Simulation summary

## HfAsO4F (C2/m)
SevenNet-0 (machine-learned potential) results
GH: 41.53 GPa
aggregate Young's modulus Y (VRH): 110.8 GPa
Voigt-Reuss-Hill Poisson ratio ν_VRH: 0.333
polycrystalline longitudinal sound velocity: 5.237 km s⁻¹
shear sound speed (polycrystalline): 2.618 km s⁻¹
Debye temperature ΘD from the average sound velocity: 370.3 K

## SrVO₃ (P2₁/m)
r2SCAN results
GH: 41.82 GPa
aggregate Young's modulus Y (VRH): 107.8 GPa
largest atomic spin magnetic moment: 0.808 Bohr magnetons
Voigt-Reuss-Hill Poisson ratio ν_VRH: 0.289
polycrystalline longitudinal sound velocity: 5.868 km s⁻¹
shear sound speed (polycrystalline): 3.195 km s⁻¹
experiment: SrVO3 (Pm-3m): shear modulus 90 GPa, Young's modulus 224 GPa

## LiAgCrO₄ (I4̄), same cell size and shape as LiAgMoO₄
PBEsol results
GH: 13.76 GPa
aggregate Young's modulus Y (VRH): 35.78 GPa
C11: 41.98 GPa
C12: 16.73 GPa
C13: 26.08 GPa

## Pt4AgPdPb2 (I4/mmm)
PET-OMAD-S (machine-learned potential) results
GH: 43.24 GPa
aggregate Young's modulus Y (VRH): 119.1 GPa
Voigt-Reuss-Hill Poisson ratio ν_VRH: 0.377
polycrystalline longitudinal sound velocity: 3.570 km s⁻¹
shear sound speed (polycrystalline): 1.587 km s⁻¹
Debye temperature ΘD from the average sound velocity: 207.2 K

## Co₃Pt₇ (C2/m)
EAM (force field) results
GH: 77.98 GPa
aggregate Young's modulus Y (VRH): 213.7 GPa
Voigt-Reuss-Hill Poisson ratio ν_VRH: 0.370
polycrystalline longitudinal sound velocity: 4.506 km s⁻¹
shear sound speed (polycrystalline): 2.045 km s⁻¹
Debye temperature ΘD from the average sound velocity: 286.6 K

## BaPb₅ZrO₈ (Immm)
MACE-MPA-0 (machine-learned potential) results
GH: 35.48 GPa
aggregate Young's modulus Y (VRH): 93.07 GPa
Voigt-Reuss-Hill Poisson ratio ν_VRH: 0.311
polycrystalline longitudinal sound velocity: 4.025 km s⁻¹
shear sound speed (polycrystalline): 2.106 km s⁻¹
Debye temperature ΘD from the average sound velocity: 261.6 K

## Fe₃Co₄Ni₅ (Pmm2)
PET-OMat-S (machine-learned potential) results
GH: 89.21 GPa
aggregate Young's modulus Y (VRH): 229.3 GPa
Voigt-Reuss-Hill Poisson ratio ν_VRH: 0.285
polycrystalline longitudinal sound velocity: 5.818 km s⁻¹
shear sound speed (polycrystalline): 3.189 km s⁻¹
Debye temperature ΘD from the average sound velocity: 476.1 K

## YInAl2N4 (C2/m)
PET-OMat-S (machine-learned potential) results
GH: 105.3 GPa
aggregate Young's modulus Y (VRH): 265.6 GPa
Voigt-Reuss-Hill Poisson ratio ν_VRH: 0.262
polycrystalline longitudinal sound velocity: 7.453 km s⁻¹
shear sound speed (polycrystalline): 4.235 km s⁻¹
Debye temperature ΘD from the average sound velocity: 628.5 K

## Co₇Au (Fm3̄m)
BEEF-vdW results
remark: doubtful: the cell is unstable against strain in DFT
GH: 74.84 GPa
aggregate Young's modulus Y (VRH): 196.4 GPa
C11: 224.9 GPa
C12: 149.6 GPa
C44: 118.1 GPa
Voigt-Reuss-Hill Poisson ratio ν_VRH: 0.313

## Ta₂Mn₄FeIr (Pm)
MACE-MPA-0 (machine-learned potential) results
remark: not the ground state
GH: 77.99 GPa
aggregate Young's modulus Y (VRH): 200.1 GPa
Voigt-Reuss-Hill Poisson ratio ν_VRH: 0.283
polycrystalline longitudinal sound velocity: 4.527 km s⁻¹
shear sound speed (polycrystalline): 2.492 km s⁻¹
Debye temperature ΘD from the average sound velocity: 345.5 K

## RbNa₂VO₄ (I4̄2m)
PET-MAD-S 1.6 (machine-learned potential) results
GH: 21.46 GPa
aggregate Young's modulus Y (VRH): 55.86 GPa
C11: 100.1 GPa
C12: 30.79 GPa
C13: 29.89 GPa
C33: 56.71 GPa

## TlHgF₃ (Pm3̄m)
PBEsol results
GH: 11.16 GPa
aggregate Young's modulus Y (VRH): 31.61 GPa
C11: 103.8 GPa
C12: 42.27 GPa
C44: 4.74 GPa

## ordered TaNiAl₀.₅In₀.₅ (P4̄m2), same cell size and shape as Ta₂Pt₂AlIn
r2SCAN results
GH: 63.60 GPa
aggregate Young's modulus Y (VRH): 151.9 GPa
C11: 168.7 GPa
C12: 42.75 GPa
C13: 38.10 GPa

## Mn₅B₂ (C2/c)
SevenNet-l3i5 (machine-learned potential) results
GH: 74.79 GPa
aggregate Young's modulus Y (VRH): 204.8 GPa
Voigt-Reuss-Hill Poisson ratio ν_VRH: 0.369
polycrystalline longitudinal sound velocity: 6.944 km s⁻¹
shear sound speed (polycrystalline): 3.162 km s⁻¹
Debye temperature ΘD from the average sound velocity: 502.9 K

## CeRuFe (Imma)
PET-OMat-S (machine-learned potential) results
GH: 20.26 GPa
aggregate Young's modulus Y (VRH): 57.29 GPa
Voigt-Reuss-Hill Poisson ratio ν_VRH: 0.414
polycrystalline longitudinal sound velocity: 3.776 km s⁻¹
shear sound speed (polycrystalline): 1.448 km s⁻¹
Debye temperature ΘD from the average sound velocity: 190.1 K

## WMoCo2 (P4/mmm)
SevenNet-l3i5 (machine-learned potential) results
GH: 71.63 GPa
aggregate Young's modulus Y (VRH): 198.3 GPa
C11: 393.1 GPa
C12: 191.1 GPa
C13: 252.1 GPa
C33: 410.8 GPa

## Na₂NiH₄ (I4/mmm)
PBEsol results
remark: doubtful
GH: 29.04 GPa
aggregate Young's modulus Y (VRH): 69.81 GPa
C11: 111.5 GPa
C12: 19.07 GPa
Voigt-Reuss-Hill Poisson ratio ν_VRH: 0.202
polycrystalline longitudinal sound velocity: 5.386 km s⁻¹

## HfSnS₃Se (Pm)
vdW-DF2 results
remark: doubtful: this method may have relaxed the cell to another structure than the given one
GH: 11.94 GPa
aggregate Young's modulus Y (VRH): 30.36 GPa

## Li3NpS4 (C2/c)
PBEsol results
GH: 24.30 GPa
aggregate Young's modulus Y (VRH): 61.33 GPa
maximum zone-centre phonon frequency ω_max of the modelled cell: 349.5 1/cm
largest atomic spin magnetic moment: 2.181 Bohr magnetons
relative energy E_rel (reference: Fmmm ordering): -8.866 meV atom⁻¹
Voigt-Reuss-Hill Poisson ratio ν_VRH: 0.262

## CdZn₂Se₃ (P3m1)
Stillinger-Weber (force field) results
GH: 29.71 GPa
aggregate Young's modulus Y (VRH): 76.87 GPa
C11: 114.4 GPa
C12: 45.20 GPa
C13: 36.55 GPa
C33: 96.54 GPa

## LiTiCoSn (F-43m), on the lattice of LiTiRhSn
PET-OMat-S (machine-learned potential) results
GH: 46.71 GPa
aggregate Young's modulus Y (VRH): 117.9 GPa
C11: 141.9 GPa
C12: 52.70 GPa
C44: 48.17 GPa
Voigt-Reuss-Hill Poisson ratio ν_VRH: 0.262

## FePt₇Si₂ (I4/mmm)
MACE-MPA-0 (machine-learned potential) results
GH: 71.30 GPa
aggregate Young's modulus Y (VRH): 192.6 GPa
C11: 298.4 GPa
C12: 185.6 GPa
C13: 169.6 GPa
C33: 293.4 GPa

## PtCo8 (I4/mmm)
PET-OMat-S (machine-learned potential) results
GH: 93.14 GPa
aggregate Young's modulus Y (VRH): 236.1 GPa
C11: 324.2 GPa
C12: 54.41 GPa
C13: 132.0 GPa
C33: 239.0 GPa

## AuAlGeSe₄ (I4̄), same cell size and shape as AuAlSiSe₄
MACE-MPA-0 (machine-learned potential) results
GH: 14.85 GPa
aggregate Young's modulus Y (VRH): 39.70 GPa
C11: 56.23 GPa
C12: 29.57 GPa
C13: 36.36 GPa
C33: 48.64 GPa